Computed values

According to r²SCAN+U, rhombohedral NdCuO₃ (R-3c, rhombohedral) (remark: 4f moments left out) has a net spin moment of 0.0 μ_B/atom.

According to r²SCAN+rVV10, rhombohedral Ba₆CaZr(BO₃)₆ (R-3, rhombohedral) has a ρ_calc of 4.84 g/cm^3, a decomposition energy (negative if stable) of 1 meV atom⁻¹ and a cohesive energy Ec of 6.61 eV atom⁻¹.

According to HSE06, rhombohedral Be₄As₂O (R-3, rhombohedral) has a computed Eg (direct) of 2.38 eV and a computed Eg^SOC of 2.38 eV.

At the r²SCAN+rVV10 level, the (101) tetragonal Y₂NiSb₂ surface (I-42d, tetragonal) (spin polarization neglected) shows a specific surface energy of 1.2 J m⁻².

At the r2SCAN level, orthorhombic Nb₂MoBC₂ (Cmcm, orthorhombic) shows a mean atomic volume of 11 Å³ per atom.

According to an optimally tuned hybrid with spin-orbit coupling, β-CdP₂ has a computed E_gap of 2.2 eV. Experimentally, it has a band gap of 2.02 eV (single crystal, 293 K).

At the r²SCAN, for its lowest face level, hexagonal GaTiV₂N₂ (P6₃/mmc, hexagonal) shows a surface energy of 1.72 J m⁻² and a work function of 3.68 eV.

According to r2SCAN, tetragonal Ag₇Au₈As (I4/mmm, tetragonal) has a ρ_calc of 14.27 g/cm^3, a decomposition energy (negative if stable) of 52 meV atom⁻¹, a cohesive energy Ec of 3.17 eV atom⁻¹ and a DOS at the Fermi level of 0.29 per eV per atom.

At the r²SCAN+rVV10 level, tetragonal Cs₂ZnSe₂ (I4/mmm, tetragonal) shows a mean atomic volume of 44 Å³ per atom.

According to r2SCAN, cubic CaMg₇O₈ (Fm-3m, cubic) has a shear elastic modulus of 120 GPa and a Young's modulus of elasticity of 288 GPa.

At the r²SCAN+rVV10 level, monoclinic Ni₇PtGa₁₆S₃₂ (C2/m, monoclinic) shows a mean atomic volume of 20 Å³ per atom.

At the r2SCAN level, NbMoC (P3m1) shows a bulk elastic modulus of 254 GPa.

According to DD-RSH-CAM with spin-orbit coupling, rhombohedral Zr₂Ru₃OsSi₂ (R3m, rhombohedral) has a computed DD-RSH-CAM direct–fundamental gap difference Eg,dir − Eg of 0.13 eV.

According to PBEsol, tetragonal BaSrHf₂Pd₄ (P4/mmm, tetragonal) has a shear elastic modulus of 30 GPa and a Young's modulus of elasticity of 80 GPa.

According to HSE06, rhombohedral SrMn₄(PO₄)₆ (R-3, rhombohedral) has a maximum local magnetic moment of 2.59 Bohr magnetons, a net magnetization of 0.00 T and a lowest energy among non-FM spin configurations, referenced to FM of -6 meV per magnetic atom.

According to r2SCAN, PrOsSi (I41md) has an elongation of the Wulff shape of 1.17, a degree of flatness of the equilibrium particle shape of 1, a percentage of total facet area from the dominant form in the equilibrium morphology of 39 %, a ⟨γ⟩_Wulff of 1.32 J m⁻², a formation energy ΔEf for a 5 nm crystallite of -0.262 eV atom⁻¹ and a sphericity of the Wulff shape of 0.96.

At the r²SCAN+D4 level, triclinic (C₁₆H₁₇ONSe)(C₁₆H₁₇O₂N) (P1, triclinic) shows a computed Eg (direct) of 2.43 eV.

At the r2SCAN level, tetragonal Ni₁₈TlAl₁₂Te₂ (P4/mmm, tetragonal) shows a shear elastic modulus of 44 GPa and a Young's modulus of elasticity of 115 GPa.

According to r2SCAN, Nd2YTaN4 (C2/c) has a bulk elastic modulus of 179 GPa.

At the r2SCAN level, orthorhombic Fe₂CoNiPt₂ (Fdd2, orthorhombic) shows a bulk elastic modulus of 206 GPa.

At the r²SCAN with spin-orbit coupling level, cubic HgCdIn₄Se₈ (F-43m, cubic) (temperature: 300, doping: 20) shows an n-type PF_max (300 K, τ = 10 fs) of 0.8 μW/(cm K²), a doping-optimised n-type power factor along the most favourable axis at 300 K for a 10 fs scattering time of 0.8 μW/(cm K²), a hole m*_cond at p = 10²⁰ cm⁻³ and 300 K of 1.36 m_e, a p-type PF_max (300 K, τ = 10 fs) of 28.0 μW/(cm K²) and a peak thermoelectric power factor (PF) for holes along the most favourable axis at 300 K with a constant relaxation time of 10 fs of 28.0 μW/(cm K²).

At the r2SCAN level, monoclinic Ac₂Si₂S₇ (Pc, monoclinic) shows a ρ_calc of 4.56 g/cm^3, a decomposition energy (negative if stable) of 9 meV atom⁻¹ and a cohesive energy Ec of 5.00 eV atom⁻¹.

At the HSE06 level, tetragonal Sr₂ThGe₄O₁₂ (P4/nbm, tetragonal) shows a computed E_gap of 5.2 eV.

According to HSE06, hexagonal ZnS (P6₃mc, hexagonal) has a computed E_gap of 3.4 eV. In experiments on ZnS (phase not stated), the band gap is 3.6 eV (bulk).